Formula & Space group & Case & Method & Remark & Result & expt. \\
\hline
(111)-oriented RuMg2H6 surface & Fm-3m, no. 225 & 15.2 Å thin film & HSE12 & - & calculated lowest direct bandgap 4.959 eV & - \\
(001)-oriented In2S2Se surface & C2/c, no. 15 & 6.0 Å thin film & PET-OMAD-S (machine-learned potential) & - & surface energy σ 0.28 J/m2 & - \\
Sn4SbAs2 & I-42m, no. 121 & indium replacing antimony, substitution level 1/5 & r2SCAN & - & unit-cell parameter a 5.778 angstrom; unit cell dimension c 12.77 angstrom; average bond length at the dopant site (4 nearest neighbors) 2.955 angstrom; relative change in volume per atom -0.311 % & - \\
Ga4NbVP2O16 & I-4 & - & HSE06 & - & calculated bandgap 5.58 eV & - \\
AgPd2Ca3 & P4/mmm, no. 123 & - & PBEsol & without LO-TO splitting & maximum zone-center phonon frequency (no LO-TO splitting) 235 1/cm & - \\
AlSr6Sb2 & P-62m, no. 189 & - & optPBE-vdW & doubtful: it includes the strain energy of another functional's geometry & ΔH_f -0.65 eV per atom & - \\
ordered In0.5Ga0.5P & Cm, no. 8 & - & PBEsol & doubtful & total (electronic + ionic) dielectric constant 13.7 & - \\
Sn2Au2CuAg & C2/m, no. 12 & - & r2SCAN & - & DOS within ~0.4 eV of E_F 0.306 states/eV per atom & - \\
MoNbTaS5Se & P1, no. 1 & - & r²SCAN+D3(BJ)-ATM & - & ΔH_f -1.14 eV per atom & - \\
(010)-oriented ordered In0.4Al0.6As surface & Cm, no. 8 & 6.2 Å thin film & HISS & - & electron affinity χ 4.61 eV & - \\
CV2 & P-3m1, no. 164 & selenium replacing carbon, substitution level 1/9 & LDA & doubtful: it includes the strain energy of another functional's geometry & substitution energy E_sub 3.27 eV & - \\
(100)-oriented Ag3W5 surface & Immm, no. 71 & 8.3 Å thin film & HSE06 & doubtful: it includes the strain energy of another functional's geometry & surface energy σ 2.59 J/m2 & - \\
Cu4Ag5 & I4/mmm, no. 139 & - & EAM (force field) & - & lowest optical phonon frequency at Γ (imaginary shown as negative) 47.03 1/cm & - \\
Zn4NiZr5 & P4/mmm, no. 123 & - & r²SCAN+rVV10 & - & DOS within ~0.2 eV of E_F 0.727 states/eV per atom & - \\
rutile SnO2 & P42/mnm & Na substituting for Sn, 6.25% Na & Hartree-Fock & doubtful: the cell isn't fully relaxed & total spin moment per cell 3 μ_B; largest local magnetic moment (spin contribution) 0.761 μ_B & - \\
Al4GaInAs6 & P3m1, no. 156 & neutral aluminum-site vacancy (site 4 of 4), pure-element reservoirs, 48-atom supercell & r2SCAN & doubtful & E_f 4.03 eV & - \\
(100)-oriented Hg2Cd3S4Se surface & I-4m2, no. 119 & 6.3 Å thin film & LDA & - & electron affinity χ 4.59 eV & - \\
(11-20)-oriented InAg4Au surface & P3m1, no. 156 & 5.9 Å thin film & HSEsol & - & work function Φ 4.33 eV & - \\
Pd5TiSi & P4/mmm, no. 123 & neutral palladium-on-titanium antisite, 28-site supercell & r2SCAN & - & DOS within ~0.4 eV of E_F 0.337 states/eV per atom & - \\
AgAu3Sn & C2/c & neutral Au-on-Sn antisite, 30-atom cell, from the pure elements & HSE06 & doubtful: it includes the strain energy of another functional's geometry & E_f -0.01 eV & - \\
Ag2ZnSiO4 & Pc & - & r2SCAN & - & unit-cell parameter a 5.474 angstrom; unit cell dimension b 5.447 angstrom; unit cell dimension c 8.783 angstrom & a = 5.42 Å (powder X-ray diffraction, on the paper's own axes) \\
AuLaAs & P63/mmc, no. 194 & silver replacing gold, substitution level 1/8 & r2SCAN & - & unit-cell parameter a 4.409 angstrom; unit cell dimension c 8.535 angstrom; average bond length at the dopant site (3 nearest neighbors) 2.533 angstrom; relative change in volume per atom 0.062 % & - \\
cubic perovskite strontium ferrate(IV) & Pm-3m, no. 221 & ruthenium replacing strontium, substitution level 1/8 & r2SCAN & - & unit-cell parameter a 3.852 angstrom; relative change in volume per atom 1.902 % & - \\
Cs4ZnAs2 & R-3m & - & PBEsol & - & ΔH_f -0.44 eV per atom & - \\
HgCd5Se6 & R3, no. 146 & bismuth replacing selenium (site 3 of 4), substitution level 1/12 & r²SCAN+D3(BJ) & - & total spin moment per cell 1 μ_B; largest local magnetic moment (spin contribution) 0.294 μ_B & - \\
Nb2PdS4Se2 & C2/m, no. 12 & two-dimensional (2D) nanosheet, 2-layer & r²SCAN+D3(BJ)-ATM & - & energy of cleavage 0.34 J/m2 & - \\
Mg4GaSn5 & P4/mmm & (110) surface, 9.4 Å film & r²SCAN+D3(BJ)-ATM & doubtful & DOS within ~0.2 eV of E_F 0.315 states/eV per atom & - \\
ordered Ta0.375Nb0.625P & P1, no. 1 & neutral tantalum-site vacancy (site 1 of 2), pure-element reservoirs, 32-atom supercell & HSE06 & doubtful: it includes the strain energy of another functional's geometry & E_f 5.24 eV & - \\
(100)-oriented Pt2FeZr5 surface & Pbam, no. 55 & 10.7 Å thin film & HSE06 & - & calculated bandgap 0.00 eV & - \\
delafossite CuLaO2 & - & iron replacing copper, substitution level 1/8 & PBEsol & - & unit-cell parameter a 3.830 angstrom; unit cell dimension c 16.75 angstrom; average bond length at the dopant site (2 nearest neighbors) 1.775 angstrom; relative change in volume per atom 0.105 % & - \\
iron orthovanadate & Imma, no. 74 & chlorine replacing oxygen (next to 1 V), substitution level 1/16 & AM05 & doubtful & total spin moment per cell 0.494 μ_B; largest local magnetic moment (spin contribution) 3.795 μ_B & - \\
BaRhIrSn2 & P4/nmm & Ag substituting for Rh, 10% Ag & r²SCAN+SOC & - & DOS within ~0.4 eV of E_F 0.641 states/eV per atom & - \\